Calculations on Mg2HfTiO6 [Fm-3m, #225] with HSE06 yield a calculated band gap of 2.55 eV.
In experiments on ZnSe0.5Te0.5 (alloy, F-43m), the band gap is 2.12 eV. Calculations on Zn2SeTe [R3m, #160] with PBE0 yield a calculated band gap of 1.94 eV.
Experiment gives YCuO2 (phase not stated) at ambient pressure an optical gap of 3.5 eV. Calculations on 2H-YCuO2 (at 6 GPa) with LDA yield a calculated band gap of 2.77 eV.
Calculations on Ge2SnTiO6 [Fm-3m, #225] (at 3 GPa) with PBEsol yield a calculated band gap of 1.86 eV.
With HSE06@PBE, we obtain for GaAl2P3 [Imm2] a calculated band gap of 2.35 eV.
Calculations on SnHfO3 [R-3] (-3% biaxial strain in the (0001) plane) with rev-vdW-DF2 yield a calculated band gap of 2.05 eV.
With PBEsol, we obtain for GeSiS2Se2 [C2, #5] (+1% uniaxial strain along [001], other dimensions held) a calculated band gap of 1.39 eV.
With GLLB-SC, we obtain for Mg2Zn2SeTe3 [Pmm2, #25] a calculated band gap of 2.28 eV.
In the lab, GaN (P63mc) shows a band gap of 3.5 eV (wurtzite, 300 K). Calculations on hexagonal gallium nitride with PBE0 yield a calculated band gap of 4.13 eV.
With PBE, we obtain for Ti3NiSi4 [Pm, #6] (+0.75% uniaxial strain along [001]) a calculated band gap of 0.00 eV.
With PBE, we obtain for Ni6GaBi [Pmm2, #25] (+1.5% biaxial strain in the (010) plane) a calculated band gap of 0.00 eV.
Measurements on unstrained Ba2ZrTiO6 (alloy, Pm-3m) find a band gap of 3.3 eV (diffuse reflectance). With GW (G0W0@PBE), we obtain for Ba2ZrTiO6 [Fm-3m, #225] (+1% uniaxial strain along [001]) a calculated band gap of 3.87 eV.
With vdW-DF-C09, we obtain for AlB7P8 [Imm2] a calculated band gap of 0.56 eV.
With HSE06@PBE, we obtain for GaBN2 [P-62m, #189] (at 1 GPa) a calculated band gap of 3.42 eV.
With AM05, we obtain for RuPtAgAl [F-43m, #216] a calculated band gap of 0.00 eV.
Calculations on Hf4SSe7 [Cm] (-1.2% biaxial strain in the (100) plane) with LAK yield a calculated band gap of 0.62 eV.